DFT results

- Hf$_2$W$_4$Co$_6$Si in R$\bar{3}$m: r²SCAN volume 13.2 Å³ per atom
- TlAgHgTe$_2$ in Pnma: r2SCAN+rVV10 volume 29.7 Å³ per atom
- sodium aluminum carbonate hydroxide in Imma: r²SCAN volume 9.7 Å³ per atom [lab value: volume = 9.84 Å³/atom (diffraction)]
- Sr2Zn2TiN4 in P21: r²SCAN volume 14.8 Å³ per atom
- Cu$_3$VS$_3$ in C2/m: r2SCAN+rVV10 volume 15.4 Å³ per atom
- RhSeF in P6$_3$mc: r²SCAN volume 17.2 Å³ per atom
- GeV2S4 in P21/m: r²SCAN volume 19.9 Å³ per atom
- R-Nb2O5 in C2/m, no spin: r²SCAN volume 14.0 Å³ per atom [lab value: Nb2O5 (C2/m): volume = 14.64 Å³/atom (diffraction)]
- ZnGeO$_2$ in P1: r²SCAN volume 12.3 Å³ per atom
- NiPtGeO5 in P-3: r2SCAN+U volume 10.0 Å³ per atom
- Ti$_5$W$_3$In$_2$ in Pmmm: r²SCAN volume 17.2 Å³ per atom
- Ga$_3$Al$_{10}$O$_{17}$ in P$\bar{1}$: r²SCAN volume 10.5 Å³ per atom
- HfSi$_2$O$_6$ in C2/c: r²SCAN volume 12.7 Å³ per atom
- HfWO$_4$ in P2$_1$/c: r²SCAN volume 11.3 Å³ per atom
- SrCaMoO$_5$ in P2$_1$: r²SCAN volume 14.0 Å³ per atom
- InC in Pc: r2SCAN+rVV10 volume 17.5 Å³ per atom
- NbOF in Pnma: r²SCAN volume 12.6 Å³ per atom
- Cu$_2$PtMoO$_6$ in P2/c, spin-unpolarized: r²SCAN volume 13.5 Å³ per atom
- Ba$_3$WInP$_4$ in C2/c: r²SCAN volume 29.6 Å³ per atom
- GeV$_3$OS$_4$ in Pm: r2SCAN+rVV10 volume 16.6 Å³ per atom
- InGa$_2$Ge$_3$ in Ama2: r²SCAN volume 22.7 Å³ per atom
- Hg$_2$ZnO$_2$ in C2: r²SCAN volume 16.7 Å³ per atom
- Sr$_2$YCoO$_5$ in P2$_1$/c: r2SCAN+U volume 14.8 Å³ per atom
- Ni3TlPbS2 in R-3m: r²SCAN volume 17.5 Å³ per atom
- GeNb2O7 in Cm: r2SCAN+rVV10 volume 12.9 Å³ per atom
- SrCuF$_4$ in I4/mcm: r2SCAN+U volume 14.1 Å³ per atom [lab value: volume = 14.16 Å³/atom (diffraction)]
- Cr$_4$B in Cmcm: r²SCAN volume 11.0 Å³ per atom
- AlC2N in R-3m: r²SCAN volume 10.3 Å³ per atom
- CoSi$_9$ in P$\bar{3}$m1: r²SCAN volume 17.6 Å³ per atom
- Mg$_2$Nb$_3$W$_5$ in P4/nmm: r²SCAN volume 17.7 Å³ per atom
- MnFe$_3$B$_4$ in Pm: r²SCAN volume 8.2 Å³ per atom
- MnFe$_5$Ge$_2$ in I4/mmm: r²SCAN volume 12.2 Å³ per atom